{"compound": "trigonal In8Cu5Au3", "space_group": "No. 164", "method": "SevenNet-0 (machine-learned potential)", "remark": "without LO-TO splitting", "highest phonon wavenumber at q = 0 (without LO–TO splitting) [cm⁻¹]": 214}
{"compound": "cubic barium titanium oxide", "space_group": "No. 221", "experiment": "BaTiO3 (P4mm): highest zone-centre phonon 519 cm⁻¹ (polycrystal, Raman)", "method": "SevenNet-l3i5 (machine-learned potential)", "remark": "without LO-TO splitting", "highest phonon wavenumber at q = 0 (without LO–TO splitting) [cm⁻¹]": 455}